Calculated properties

1. MgCe₂Cu₂ in P4/mbm: PBEsol lattice parameter along the a axis 7.709 Å, unit-cell edge length c 3.597 Å; vs observed: a = 7.874, c = 3.872 Å (X-ray diffraction)
2. In₂Ga₁₃Al₉N₁₅P₉ in P31m, well-separated dopants: r2SCAN (remark: doubtful: the cells may differ in a second way, such as a distortion that only some of them made, so their differences needn't come from the stated change) pair interaction energy (negative = attractive) -1.279 eV
3. La2Rh3Al in R-3m, neutral H interstitial, 24-atom cell: PBEsol density of states N(E) averaged over approximately EF ± 0.4 eV 0.451 states/eV per atom
4. TiSn₄S₅Se₅, neutral Se-site vacancy (site 1 of 5) in a sheet, 30-atom cell, μi = μi(pure element): HSE06 defect formation energy 1.4 eV